DFT results

Compound & Space group & Case & Method & Remark & Result & experiment \\
\hline
isolated Cu adatom on Ta(110) whose top layer contains Cr at a fraction of 1/4 & - & - & DFT (PBEsol) & the added element's arrangement is assumed & energy change on exchange with a surface atom 1.026 eV & - \\
periclase (MgO) & - & complex formed by Mg-site Sc and Mg-site Sc (ScMg–ScMg), charge 0, spin 1, about D2h symmetry, nucleus: O with 4 Mg at 2.00 to 2.15 Å and 2 Sc at 2.17 Å, 2.17 Å from the atom with the most spin, mean of 2 alike & hybrid DFT (HSE06) & - & isotropic ¹⁷O HFCC 1.78 MHz; uniaxial hyperfine constant b of the oxygen-17 nucleus (A∥ = a + 2b) 2.06 MHz; ¹⁷O nuclear quadrupole coupling e²Qq/h 0.89 MHz; EFG asymmetry parameter η 0.62; Voronoi spin population of the atom 0.077 electrons; integrated s spin density inside the atomic PAW sphere -0.001 electrons & - \\
amorphous In-Ga-Zn oxide (In:Ga:Zn = 1:4:1) & - & O atom (bonded to 2 Ga and 2 Zn; 3.01 Å from the defect) at an O vacancy (charge +2; the missing O was bonded to 1 In, 1 Ga and 1 Zn; nearest metals Ga at 2.0 Å, Zn at 2.3 Å, In at 2.8 Å, Ga at 3.1 Å and Zn at 3.1 Å) & DFT (r2SCAN) & such values missed their lab check; a learned potential made the glass; includes a lasting rearrangement of the glass & C_Q (e²qQ/h) of ¹⁷O 4.39 MHz; EFG asymmetry parameter η 0.35 & - \\
amorphous Ga-Zn oxide (Ga:Zn = 1:5) & - & O atom (neighbours Ga at 1.84 Å (which has 4 O), Zn at 1.91 Å (4 O), Zn at 2.02 Å (4 O); 3.53 Å from the defect) at an O vacancy holding one H (charge -1; as H on metal; the missing O was bonded to 4 Zn; nearest metals Zn at 1.6 Å, Zn at 1.8 Å, Zn at 1.8 Å, Zn at 2.5 Å and Zn at 3.4 Å) & LAK ΔSCF on r2SCAN geometries & not checked against measurements; a learned potential made the glass; metals trap two of the electrons, and in HSE06 such forms are almost never as stable as charge +1; without the cell's charged background, about 0.2 eV higher per unit of positive charge & O 1s core-level shift (CLS) from the mean O binding energy in the pristine film -0.56 eV & - \\
Si(100)(2×1)-F, one F atop each dimer atom & - & etch step (*Si)SiF3 + Cl(g) → *Si• + SiClF3(g) (Cl• breaking the last Si-Si back bond; once the site has reacted with 2 F2), 1.18 nm² supercell & r2SCAN+rVV10 & - & Si-Cl separation at the saddle point (bond formed in the reaction) 2.79 Å; Si–Si distance at the saddle point, bond broken by the reaction 2.37 Å; lower bound for the TS imaginary mode (magnitude) 186 1/cm & - \\
amorphous oxide of In and Zn in the atomic ratio 1:5 & - & O atom (bonded to 1 In and 3 Zn; 3.72 Å from the defect) at interstitial H (charge +1; as a hydroxyl; nearest metals Zn at 2.4 Å, Zn at 2.4 Å, Zn at 2.5 Å, Zn at 2.8 Å and Zn at 2.8 Å) & DFT (r2SCAN) & such values missed their lab check; a learned potential made the glass & C_Q (e²qQ/h) of ¹⁷O -1.74 MHz; EFG asymmetry parameter η 0.67 & - \\
gaseous Mo(SiBrF2)Br3 & - & - & ωB97M-V//ωB97X-D3(BJ) & - & multiplicity of the most stable spin state 3 & - \\
ZrB2 & #191 & interstitial C (C_{i}) diffusion, in-plane (001) diffusion, fastest direction, C kicking out B, 1 bar CH4 / 1 bar H2, dilute-solution limit without compound formation & r2SCAN+rVV10 + harmonic transition-state theory on rescaled r2SCAN geometries and vibrations & not checked against measurements & log₁₀ of the permeability Φ (atoms m⁻¹ s⁻¹) at 100 °C -62.4; log₁₀ of the permeability Φ (atoms m⁻¹ s⁻¹) at 400 °C -22.1; log₁₀ of the permeability Φ (atoms m⁻¹ s⁻¹) at 800 °C -3.1 & - \\
sapphire (Al2O3) & - & Pt interstitial (Pt_{i}), spin state with total moment 1 μB for defect charge +3 and 0 μB for defect charge +2 & DFT (r2SCAN) & the same atoms are lower as another defect; a lower electronic state was found; such barriers missed their lab check, and real ones can be far lower & Marcus barrier for conduction-band electron capture by the +3 charge state 2.02 eV; hole capture barrier Eb (classical, CCD, initial charge state q = +2) 0.06 eV; Marcus barrier for valence-band hole capture by the +2 charge state 0.04 eV & - \\
loss of one H atom from adsorbed SiHF2 to the Pt(111) surface, leaving SiF2* and H* & - & - & RPBE//rev-vdW-DF2 & not checked against measurements & ΔrE for separately adsorbed species -0.92 eV & - \\
interstitial H in amorphous In-Mg oxide (In:Mg = 5:1) & - & 145-atom sample no. 3 & HSE06 + transition-state theory with r2SCAN prefactors & a learned potential made the glass; the activation energy is too high, to judge by measurements on In-Ga-Zn oxides & activation energy for defect diffusion (charge +1, 100–400 °C) 1.28 eV; log10 of the pre-exponential factor of the diffusion coefficient in cm²/s, q = +1, from 100 to 400 °C -1.3 & - \\
SiMe3Cl adsorbed on AlN(0001), with three F for every four top Al atoms & - & 1.00 intact molecules per nm² & rev-vdW-DF2//r2SCAN+rVV10 & not checked against measurements; the slab has an unscreened polarization field; at best metastable, as a reacted form is lower in r2SCAN+rVV10; a bond of the surface opens & adsorbate binding energy Eb (more negative = stronger binding) -1.37 eV & - \\
Mo2C & #60 & S trapped at a vacancy of C & RPBE on rescaled r2SCAN geometries & not checked against measurements; the lowest interstitial has a host atom off its site, which may take a high barrier to reach; in the undisturbed crystal it would dissolve less, bind to vacancies more strongly and perhaps move faster & log10 of the vacancy concentration per host atom required to trap 50% of the S at 100 °C -26.7; log10 of the vacancy concentration per host atom required to trap 50% of the S at 400 °C -14.7; log10 of the vacancy concentration per host atom required to trap 50% of the S at 800 °C -9.1 & - \\
SiH4 adsorbed on Br-precovered (6.5 nm⁻²) Si-terminated NbSi2(10-12) & - & supercell area of 1.53 nm² & rev-vdW-DF2 & this method missed its lab check on clean surfaces; the surface itself rearranges; an adsorbed state may be short-lived; it binds differently on the clean surface & ΔE_ads relative to the clean surface (positive = weaker adsorption) 0.64 eV & - \\
ZrSi2 & #63 & C49, cell axes chosen so that c < a < b & DFT (PBEsol) & - & a-axis lattice constant 3.675 Å; lattice constant b 14.573 Å; c-axis length 3.659 Å & a = 3.698, b = 14.761, c = 3.665 Å (X-ray powder diffraction, on the paper's own axes) \\
Si-N cleavage reaction in silicon nitride wet etching by aqueous H2F3⁻ (model cluster Si(NH2)(OH)2-N(SiH3)2) & - & explicit solvation by 3 further H2O, 1 mol dm⁻³ etchant, associative mechanism as an alternative to the lowest route found & LC-ωPBE-D3(BJ)/SMD//B3LYP-D4 & this method missed its lab check; ωB97M-V's Si-N barriers are far below those from measured etch rates & Gibbs energy of activation at 25 °C taken as the largest increase from the reactants or any preceding minimum 31.6 kJ/mol & - \\
second transition state in the aqueous cleavage of the Si-O bond of Si(OH)2-O in the ring Si(OH)2O(SiH2O)4 (a cluster model of SiO2) by HF with H3PO4 & - & 3 further explicit waters, etchant at 1 mol/L, its parts already together, associative path; at this point: H transfer & ωB97M-V/SMD//B3LYP-D4 & - & bond order (Wiberg) of the Si–O linkage to the departing fragment 0.42; intrinsic atomic orbital (IAO) charge on the Si center 1.93 e; leaving O atom charge (IAO) -0.91 e & - \\
amorphous GeSe & - & reaction Ge-Ge + H2O → Ge-OH + H-Ge of one molecule with one Ge-Ge bond, at one 2.56 Å bond picked as typical, with the attacked Ge bonded to 1 Se and 2 Ge, and the leaving Ge to 1 Se and 3 Ge at angles of 98°, 128° and 132° to the bond & r2SCAN+rVV10 & barely checked against measurements; a learned potential made the glass; probably about 0.2 eV too low, to judge by coupled cluster on molecules; the attacked bond doesn't fully break; includes a lasting rearrangement of the glass & TS energy (relative to the isolated molecule and bare glass) 1.60 eV & - \\
monoclinic Ga2O3 & - & complex formed by Ga-site Be and an O monovacancy (BeGa–VO), charge 0, spin 1/2, on the Ga site with 4 O at a mean 1.84 Å and the O site with 3 Ga at a mean 1.91 Å, about Cs symmetry, nucleus: Ga with 4 O at 1.83 to 1.86 Å, 3.31 Å from the atom with the most spin, mean of 2 alike & r2SCAN on HSE06 geometries & this charge is never the stable one & nuclear quadrupole coupling constant (NQCC) of gallium-69 15.7 MHz; Voronoi spin population of the atom 0.007 electrons & - \\
H2(a) → 2 H(a) over Ir(111) predosed with N to 5.8 atoms/nm² & - & supercell area of 1.03 nm² & harmonic transition-state theory on optB88-vdW//rev-vdW-DF2 & the same calculation in rev-vdW-DF2 missed its lab check on clean surfaces' barriers; the saddle is mainly another motion than the bond's breaking & log10 of the reverse rate coefficient in s⁻¹ per surface site at 300 °C, for unit coverages of the reacting species 8.4; log10(sr) at 300 °C, with sr the reactive sticking coefficient without blocking by the layer -0.2 & - \\
the aqueous cleavage of the Sn-O bond of Sn(OH)3-OSn(OH)3 (a cluster model of SnO2) by F⁻ & - & 4 further explicit waters, etchant at 1 mol/L, a path on which the metal first binds the new group & ωB97M-V/C-PCM//B3LYP-D4 & this method missed its lab check; the metal has fewer neighbors than in many solids, so may react far more easily than its film; the metal may hold too few waters; ωB97M-V's barriers on metals are below measured ones; forms with a further bridge, which can be much lower, were left out & Gibbs energy of activation at 25 °C taken as the largest increase from the reactants or any preceding minimum 45.7 kJ/mol; log10 of the pseudo-first-order Eyring rate constant per bond in s⁻¹ at 25 °C and 1 mol/L etchant 4.8 & - \\
p(2×2) buckled-dimer reconstruction of clean Ge(100) & - & band of the skeletal bend at N bonded to two C, Ge and Hf (mixed with the skeletal bend at Ge bonded to three Ge and N; skeletal bend at CH2 bonded to C and N; the 3rd highest in wavenumber of 3 such; one mode per cell) at the reacting site after the step Hf(NEtMe)4 → Hf(NEtMe)3* + NEtMe*, 1.3 nm² surface cell & r2SCAN+rVV10 & not checked against measurements; the product may have lower forms & infrared intensity I⊥ (per cell, field perpendicular to the surface plane) 0.0 km/mol & - \\
chromium at the coincidence-lattice interface of copper (111) with the titanium-terminated (111) face of TiN & - & interfacial solute density of one atom per 0.66 nm², 4:3 surface cells in coincidence at 30°, TiN side strained by -2.4% and -2.4% & DFT (PBEsol) & the same calculation in r2SCAN missed its lab check; an idealized interface, with no sites tried inside the TiN; the conductor would break within itself first & solute-induced change in the work of separation per solute atom in the Rice-Wang model, solute on the Cu side after fracture (negative = embrittling) 0.28 eV & - \\
amorphous In-Ga-Zn oxide (In:Ga:Zn = 1:3:2) & - & O atom (bonded to 2 Ga and 1 Zn; 3.50 Å from the defect) at interstitial H (charge +1; as a hydroxyl; nearest metals Ga at 2.4 Å, Zn at 2.6 Å, In at 3.0 Å, Ga at 3.1 Å and Zn at 3.3 Å) & LAK on r2SCAN geometries & such values missed their lab check; a learned potential made the glass & C_Q (e²qQ/h) of ¹⁷O 4.79 MHz & - \\